Calculated properties

PET-OMAD-S (machine-learned potential) predicts that orthorhombic Y3 Zn2 [#65] (remark: without LO-TO splitting) has a highest Γ-point phonon frequency of 185 cm⁻¹.

DFT (r2SCAN) gives rhombohedral Al₄C₃ (+1.12% shear strain between [1-100] and [0001]) (remark: without LO-TO splitting) a highest Γ-point phonon frequency of 883 cm⁻¹. Measurements on unstrained Al4C3 (R-3m) find a highest zone-centre phonon of 864.4 cm⁻¹ (powder, Raman).

hybrid DFT (HSE06) predicts that tetragonal Fe4 Hf1 Si3 [#123] (-2% biaxial strain in the (001) plane) (remark: without LO-TO splitting) has a highest Γ-point phonon frequency of 472 cm⁻¹.

DFT (r2SCAN) predicts that orthorhombic C2 Ta1 V2 [#71] (remark: without LO-TO splitting) has a highest Γ-point phonon frequency of 716 cm⁻¹.

PET-MAD-S 1.6 (machine-learned potential) gives rhombohedral Pb5 S3 Se2 [#166] (remark: without LO-TO splitting) a highest Γ-point phonon frequency of 241 cm⁻¹.

PET-OMat-S (machine-learned potential) predicts that rhombohedral B6 Ga1 Ti2 [#166] (remark: without LO-TO splitting) has a highest Γ-point phonon frequency of 917 cm⁻¹.

hybrid DFT (HSE06) predicts that rhombohedral Ba2 Cu1 Ir1 [#160] (remark: without LO-TO splitting) has a highest Γ-point phonon frequency of 178 cm⁻¹.

PBEsol+D3(BJ)+U predicts that rhombohedral O2 Sr1 Zn1 [#166] (at 6 GPa) (remark: without LO-TO splitting) has a highest Γ-point phonon frequency of 809 cm⁻¹.

DFT-PBEsol predicts that tetragonal Bi1 Na1 O6 Ti2 [#99] (remark: without LO-TO splitting) has a highest Γ-point phonon frequency of 790 cm⁻¹.

DFT-PBEsol gives tetragonal Ni1 Pt1 Ti1 Zn1 [#119] (-2.25% uniaxial strain along [100], other dimensions held) (remark: without LO-TO splitting) a highest Γ-point phonon frequency of 294 cm⁻¹.

EAM (force field) gives orthorhombic Al1 Cu1 Mg1 [#74] (at 10 GPa) (remark: without LO-TO splitting) a highest Γ-point phonon frequency of 418 cm⁻¹.

rVV10 predicts that rhombohedral F1 Ga1 S1 [#160] (at 4 GPa) (remark: without LO-TO splitting) has a highest Γ-point phonon frequency of 597 cm⁻¹.

DFT-PBEsol predicts that rhombohedral Br1 F2 K1 [#166] (remark: without LO-TO splitting) has a highest Γ-point phonon frequency of 460 cm⁻¹.

DFT-PBEsol gives monoclinic Ag1 Au4 Ti1 [#12] (remark: without LO-TO splitting) a highest Γ-point phonon frequency of 201 cm⁻¹.

DFT (r2SCAN) gives tetragonal Ge1 O8 Si1 Sn2 [#119] (remark: without LO-TO splitting) a highest Γ-point phonon frequency of 970 cm⁻¹.

DFT (r2SCAN) gives rhombohedral Co3 Ru1 Zr2 [#166] (remark: doubtful: the cells may be in different spin or electronic states, so their differences needn't come from the stated change; without LO-TO splitting) a highest Γ-point phonon frequency of 298 cm⁻¹.